Computed values

ScIn$_3$S$_6$ (space group R3) by r²SCANh -> computed band gap 2.49 eV
Ba3Fe2WO9 (space group P63/mmc) by HSE06 -> computed least direct gap 2.88 eV
Hf$_2$TaRu$_5$B$_2$ (space group P4/mbm), (100) surface by BEEF-vdW, on RPBE's structures -> adsorption energy of H by BEEF-vdW -0.88 eV
MnGaSn (space group I4/mmm) by r2SCAN (remark: the magnetic order is undecided) -> net moment 0.00 μB/atom
hcp Re (space group P63/mmc) by r2SCAN -> density 21.06 g/cm³, cohesive energy 7.39 eV/atom, states at Fermi level 0.708 per eV per atom; vs measured: density 21 g/cm³ (hexagonal, 293.15 K), cohesive energy 791 kJ/mol (enthalpy of atomization)
BaAg$_2$SnS$_4$ (space group P3$_1$21) by HSE06 -> computed band gap 1.96 eV; vs measured: BaAg2SnS4 (orthorhombic, I222): band gap 1.88 eV (single crystal)
KBaVO$_4$ (space group Pnma), (101) surface by band alignment in G0W0 (on r²SCAN's bands) (remark: about 0.9 eV less on a face of like energy) -> ionisation energy by G0W0 at the most stable face 7.33 eV, electron affinity by G0W0 0.65 eV
O′3-type Na$_3$Co$_2$SbO$_6$ by HSE06 -> computed band gap 3.09 eV
PbZn15Ti16O48 (space group R3) by r²SCANh -> energy of formation -2.64 eV/atom
Bi$_4$As$_2$Se$_3$ (space group P-3m1), Cu interstitial defect (Cu$_\text{i}$) by the study of a defect (r²SCAN+rVV10, against HSE06's band edges) -> defect's formation energy in mid-gap, under the growth that favours it 0.23 eV, interstitial's formation energy in mid-gap, from its element 0.23 eV
ScFeIr (space group Imma) by r2SCAN -> bulk modulus 171 GPa
LaNiZn (space group P-62m), (11-21) surface, ISPIN = 1 by r2SCAN -> surface energy 1.02 J/m2
Nb$_{14}$S$_5$ (space group Pnma) by r²SCAN+rVV10 -> net moment 0.00 μB/atom
Sb$_2$TeSe$_2$ (space group R-3m) by r²SCAN+D4 -> net moment 0.00 μB/atom
Y$_6$FeSb$_2$ (space group P-62m), (21-30) surface by r2SCAN -> surface energy 0.96 J/m2
MgZn3Te4 (space group P-43m) by HSE06 -> computed least direct gap 2.37 eV, computed band gap with spin-orbit coupling 2.07 eV; vs measured: MgZn3Te4 (alloy, F-43m): band gap 2.4 eV (UV-vis-NIR transmittance)
Y$_3$Al$_3$Cr$_2$O$_{12}$ (space group Ia-3d) by r2SCAN -> energy of formation -3.35 eV/atom
AlV$_3$O$_9$ (space group C2/c), neutral missing vanadium atom (Va$_\text{V}$) by r²SCAN+U -> change of the net moment by a vacancy 1 μB
Cs$_2$ZrO$_3$ (space group Cmcm) by r2SCAN -> hole self-trapping energy 0.74 eV, depth of the self-trapped hole's level 2.14 eV, depth of the level of a hole self-trapped on O 2.14 eV
SrBi$_2$ (space group P2$_1$/m), (011) surface by r2SCAN -> surface energy 0.44 J/m2
TlVO$_3$ (space group Pbcm) by r2SCAN -> depth of the self-trapped electron's level 1.50 eV, electron self-trapping energy 0.59 eV
Bi$_3$FeO$_6$ (space group Cmc2$_1$) by r²SCAN, with HSE06's ε∞ -> highest vibration at Γ, with the longitudinal shift 673 cm⁻¹
ordered MgSn$_{0.5}$Ge$_{0.5}$N$_2$ (space group Pc) by r²SCAN+rVV10 -> density 4.83 g/cm³, cohesive energy 4.46 eV/atom
RbNi$_2$Al$_9$ (space group P6/mmm) by r2SCAN -> mean energy of a set of vacancies 0.94 eV
Mg$_2$ZnO$_3$ (space group P-3m1) by r²SCANh -> energy of formation -2.52 eV/atom
SrAg2GeS4 (space group I222), (011) surface by r2SCAN -> surface energy 0.45 J/m2
Li4Sn3Se8 (space group R-3m) by r2SCAN -> net moment 0.00 μB/atom
W$_{15}$IrB$_{16}$ (space group C2) by r2SCAN -> density 15.65 g/cm³, energy above competing phases 58 meV/atom, cohesive energy 7.37 eV/atom, states at Fermi level 0.34 per eV per atom
Pr7TiNi8Bi8 (space group F-43m) by r2SCAN -> bulk modulus 80 GPa
Zn$_{15}$NiO$_{16}$ (space group Cm) by r²SCANh (remark: the magnetic order is undecided) -> largest atomic moment 1.66 μB, magnetisation 0.06 T, lead of parallel spins over the best other order 0.0 meV per magnetic atom
chalcopyrite AgInS$_2$ (space group I-42d) by DD-RSH-CAM with spin-orbit coupling -> computed band gap 1.94 eV; vs measured: band gap 1.9 eV (chalcopyrite)
Ca$_3$AlN$_3$ (space group P2$_1$/c) by r²SCAN+rVV10 -> density 3.11 g/cm³, energy above competing phases -13 meV/atom, cohesive energy 4.80 eV/atom; vs measured: density 2.993 g/cm³ (monoclinic, single crystal, calculated from X-ray cell)